At the r2SCAN meta-GGA level, ordered Cd₀.₅Hg₀.₅S (Pna2₁) shows a volume of 25.7 Å³ per atom. According to r²SCAN+SOC, ordered HfTa₀.₅Nb₀.₅N (P4mm) has a volume of 14.1 Å³ per atom. Experiment gives ZnTe (P63mc) a volume of 27.59 Å³/atom (diffraction). At the r2SCAN meta-GGA level, hexagonal zinc telluride (P6₃mc) shows a volume of 28.6 Å³ per atom. According to MACE-MPA-0 (machine-learned potential), Fe₂IrAl₃ (P4/mmm) has a volume of 12.4 Å³ per atom. According to r2SCAN meta-GGA, Ti2V2Cu (Fmmm) has a volume of 14.3 Å³ per atom. According to r2SCAN meta-GGA, Nb₄Ru₅Zn (P4/mmm) has a volume of 15.3 Å³ per atom. At the HSE06 hybrid DFT level, Sr₂Ca₂Pt₂Pd (R3m) shows a volume of 26.7 Å³ per atom. At the GGA-PBEsol level, CsKLiAlH₆ (F4̄3m) shows a volume of 13.1 Å³ per atom.